DFT results

Na2LiAlF6 (Fm-3m) / r2SCAN / electronic permittivity by r2SCAN: 1.89
rubidium platinum oxide (Rb2Pt3O4) (Fmmm) / HSE06 / volume: 19 Å³/atom
F5ILiOs (P-1) / r2SCAN / volume: 18 Å³/atom
InOCl (Pmmn) / vdW-DF3-opt2 / density: 4.70 g/cm³ / energy above competing phases: -4 meV/atom; vs experiment: density = 4.64 g/cm³
CrUO6 (Ama2) / r2SCAN+U / density: 3.72 g/cm³ / energy above competing phases: 12 meV/atom
potassium copper cobalt oxide (KCuCoO3) (C2/c) / r2SCAN / largest atomic moment: 1.57 μB / magnetisation: 0.00 T / lead of parallel spins over the best other order: -23.4 meV per magnetic atom
Li3CrF6 (P21/c) / r2SCAN+rVV10 / density: 3.29 g/cm³ / cohesive energy: 4.57 eV/atom
uranium tantalum carbide (U2TaC3) (P-6m2) / r2SCAN / net moment: 0.3 μB/atom
thallium copper hafnium telluride (Tl2Cu2HfTe4) (P4_2/mcm) / r2SCAN+rVV10 / shear modulus: 13 GPa / Young's modulus: 35 GPa
intermetallic FeCoNi2Al4 (P4/mmm) / r2SCAN / volume: 12 Å³/atom
CsZn4P3 (P4/mmm), gap: HSE06, wavelength: 589, thickness: 500 / r2SCAN / calculated Kane energy of the transition across the least direct gap: 0.06 eV
LiSrBi (Pnma) / HSE06 / calculated band gap: 1.0 eV
bismuth platinum oxide (Bi3Pt3O11) (Pn-3) / r2SCAN / volume: 12 Å³/atom
Na2CrCl4 (Ibam) / r2SCAN+U / density: 2.39 g/cm³ / energy above competing phases: 86 meV/atom
intermetallic Y2CoAu (Fm-3m) / PBE / largest atomic moment: 0.94 μB / magnetisation: 0.00 T / size of the spin polarisation at Fermi level: 0.0 % / lead of parallel spins over the best other order: -24 meV per magnetic atom
cesium chromium fluoride (CsCr2F6) (Imma) / r2SCAN / calculated band gap: 0.0 eV
AgMnO3 (P-1) / r2SCAN+U / net moment: 0.4 μB/atom
As3Cr8P (P4mm) / r2SCAN / largest atomic moment: 3.26 μB / magnetisation: 0.00 T / size of the spin polarisation at Fermi level: 4 %
α-Na2PtO3 (C2/c) / r2SCAN / volume: 11 Å³/atom; vs experiment: volume = 11.23 Å³/atom (diffraction)
hafnium bromide (HfBr4) (P2/c) / r2SCAN+rVV10 / net moment: 0.0 μB/atom
rubidium manganese bromide (Rb2MnBr6) (Fm-3m) / r2SCAN+U / density: 4.08 g/cm³ / energy above competing phases: 34 meV/atom
MnIrSn (F-43m) / r2SCAN / bulk modulus: 132 GPa
Ba3Cu2F4S2 (Cmmm) / r2SCAN / electronic permittivity by r2SCAN: 4.03
O3SbTl3 (P6_3mc) / r2SCAN+rVV10 / volume: 21 Å³/atom
cubic AsCa3N / r2SCANh / energy of formation: -1.3 eV/atom
As2CuH4Mn2O10 (P2_1/c) / r2SCAN / calculated band gap: 0.5 eV
rubidium lead gold oxide (RbPb2AuO4) (P4mm) / HSE06 / calculated least direct gap: 2.76 eV / density: 5.74 g/cm³
cesium rhodium niobium telluride (Cs2Rh3Nb3Te12) (P1) / a learned potential, which relaxed it where DFT didn't / volume, as a learned potential alone relaxes it: 33.97 Å³ per atom / formation energy, as a learned potential alone relaxes it: -0.630 eV per atom / energy above rivals, as a learned potential alone relaxes it: 27 meV per atom
Cl2OTa (C2/m) / PBE / volume: 24 Å³/atom
lithium indium chloride (Li3InCl6) (C2) / r2SCAN / density: 2.63 g/cm³ / energy above competing phases: 11 meV/atom / cohesive energy: 3.28 eV/atom
RbCrSe2 (R3m) / r2SCAN / density: 4.93 g/cm³ / energy above competing phases: -23 meV/atom / cohesive energy: 3.41 eV/atom
mercury molybdenum oxide (Hg2Mo2O7) (P-1) / r2SCANh / volume: 15 Å³/atom